## triclinic BaAl₂SiSe₆ [P1]
DFT-PBEsol results
bulk modulus B: 31 GPa

## tetragonal ordered Ga₀.₅Al₀.₅P [P4̄m2], +1% biaxial (001) strain at constant perpendicular cell length
DFT-PBEsol results
strain energy Es: 2.246 meV per atom
⟨σ∥⟩ (tension positive): 1.860 GPa

## hexagonal Sr₂PdAl₃ [P6̄m2]
DFT-PBEsol results
E_f: -0.36 eV/atom

## cubic TiIr₂Ga [Fm3̄m]
HSE12 results
calculated energy band gap: 0.00 eV

## hexagonal Hf₂CN [P6₃/mmc]
DFT-r2SCAN results
calculated density: 12.84 g cm⁻³
mean nearest-neighbor separation: 2.300 Å
cell length a: 3.236 Å
cell length c: 10.93 Å
Hf-site bond length averaged over the 6 nearest neighbours: 2.314 Å

## hexagonal La₂CuSi₃ [P6̄m2], in the La₂AgSi₃ lattice
DFT-PBEsol results
unscreened plasma energy averaged over polarisation directions: 3.565 eV
intraband plasma energy for polarisation parallel to the basal plane: 4.237 eV
ħω_p,c: 1.489 eV
mean ρ0 × λ over crystal directions: 19.40 10⁻¹⁶ Ω m²
basal-plane resistivity scaling figure of merit (ρ0λ): 13.93 10⁻¹⁶ Ω m²
ρ0 × λ (∥ c): 90.17 10⁻¹⁶ Ω m²

## tetragonal InGa₂P₃ [I4̄m2]
PET-MAD-S 1.6 (machine-learned potential) results
minimum optical phonon frequency ω_min at the Γ point (imaginary modes negative): 75.33 cm-1
mean phonon thermal conductivity κph at a temperature of 300 K: 47.78 W/m-K
lattice thermal conductivity κ⊥ (normal to c) at 300 K: 54.53 W/m-K
average lattice thermal conductivity of the isotopically pure crystal at 300 K: 49.93 W/m-K

## tetragonal Mg₂CdZnO₄ [I4̄2m]
DFT-PBEsol results
static dielectric constant ε0: 8.1

## triclinic TlHSe [P1̄]
r²SCAN+D3(BJ)+SOC results
calculated lowest direct bandgap: 0.715 eV

## trigonal LiInTe₂ [P3̄m1]
DSH results
calculated energy band gap: 0.89 eV
experiment: LiInTe2 (chalcopyrite, I-42d): band gap = 1.46 eV

## monoclinic Zn₄SeS₂Te [Cm]
DFT-HSE06 results
remark: without LO-TO splitting
top zone-centre optical mode: 295 cm-1

## orthorhombic SrCaMgAsSb [Cmc2₁]
DFT-r2SCAN results
minimum optical phonon frequency ω_min at the Γ point (imaginary modes negative): 59.29 cm-1
mean phonon thermal conductivity κph at a temperature of 300 K: 2.668 W/m-K
average lattice thermal conductivity of the isotopically pure crystal at 300 K: 2.689 W/m-K

## GaAsTe2 [R-3m]
DFT-PBEsol results
remark: without LO-TO splitting
top zone-centre optical mode: 156 cm-1

## orthorhombic ordered Cd₀.₂₅Zn₀.₇₅S [Amm2], in the MgZn₃S₄ lattice
DFT-r2SCAN results
calculated energy band gap: 2.30 eV
experiment: Cd0.25Zn0.75S (alloy, P63mc): band gap = 3.2 eV (film, optical absorption)

## SrBi2O4 [C2/m], -1% uniaxial strain along [001]
HSE06+D3(BJ) results
calculated energy band gap: 3.70 eV

## tetragonal RbLiTeO₄ [I4̄]
DFT-PBEsol results
VRH shear modulus G: 13.47 GPa
Young's modulus (Voigt–Reuss–Hill average): 34.07 GPa
elastic stiffness coefficient c11: 51.35 GPa
elastic stiffness coefficient c12: 16.67 GPa
elastic stiffness coefficient c13: 13.17 GPa

## tetragonal Mg₂CoPtCu₄ [I4/mmm]
DFT-r2SCAN results
remark: not the ground state
calculated density: 8.708 g cm⁻³
mean nearest-neighbor separation: 2.649 Å
cell length a: 5.349 Å
cell length c: 7.420 Å
Co-site bond length averaged over the 12 nearest neighbours: 2.658 Å

## CoPtNi [Imm2]
DFT-HSE06 results
remark: without LO-TO splitting
top zone-centre optical mode: 228 cm-1

## rhombohedral InAlO₃ [R3m]
DFT (LDA) results
VRH shear modulus G: 91.48 GPa
Young's modulus (Voigt–Reuss–Hill average): 238.8 GPa
elastic stiffness coefficient c11: 310.9 GPa
elastic stiffness coefficient c12: 161.6 GPa
elastic stiffness coefficient c13: 137.0 GPa

## LaAuS2 [P21/m], +2.4% uniaxial strain along [100]
DFT-PBEsol results
cell length a: 4.552 Å
unit-cell parameter b: 5.552 Å
cell length c: 9.941 Å
calculated density: 5.418 g cm⁻³
mean nearest-neighbor separation: 2.581 Å
shortest La–neighbor distance in the first coordination shell: 2.857 Å

## tetragonal MgPtPd₂ [P4/mmm], +2% (001) biaxial strain
optPBE-vdW results
V/N: 15.9 Å³ per atom

## orthorhombic Ta₂WRu₃ [Amm2]
DFT-PBEsol results
longitudinal wave velocity of the polycrystalline aggregate: 5.075 km s⁻¹
polycrystalline shear wave velocity: 2.401 km s⁻¹
θD from the mean sound velocity: 324.3 K

## PdIr7Si4 [I-42m]
DFT-r2SCAN results
elastic stiffness coefficient c33: 472.2 GPa
elastic stiffness coefficient c44: 41.39 GPa
VRH Poisson's ratio: 0.372
longitudinal wave velocity of the polycrystalline aggregate: 4.944 km s⁻¹
polycrystalline shear wave velocity: 2.231 km s⁻¹
θD from the mean sound velocity: 305.3 K

## orthorhombic MgZn₂O₃ [Immm]
DFT-PBEsol results
V/N: 9.6 Å³ per atom

## AgAuCdSiS4 [I-4]
PET-OMat-S (machine-learned potential) results
V/N: 22.6 Å³ per atom

## tetragonal BeCd₃Te₄ [I4̄2m]
DFT (LDA) results
V/N: 29.3 Å³ per atom

## 2H-SiC [P6₃mc], shear strain of +1.2% between the [112̄0] and [11̄00] directions
GLLB-SC results
calculated lowest direct bandgap: 5.443 eV
experiment: unstrained SiC (3C, F-43m): smallest direct gap = 6.0 eV (298 K)

## rhombohedral In₃Al₄P₄As₃ [R3m], under an applied pressure of 2 GPa
DD-r²SCANH results
calculated energy band gap: 1.72 eV

## Cs2RbWF6 [Fm-3m]
AM05 results
N(E) within ~0.2 eV of EF: 1.625 states/eV per atom

## MgAt2 [P42/nmc]
r²SCAN+D4 results
V/N: 44.0 Å³ per atom

## orthorhombic AlB₄N₅ [Imm2]
PET-OMat-S+D3(BJ) (machine-learned potential) results
bulk modulus B: 320 GPa

## orthorhombic FrPdH [Cmcm]
r²SCAN+rVV10 results
V/N: 26.5 Å³ per atom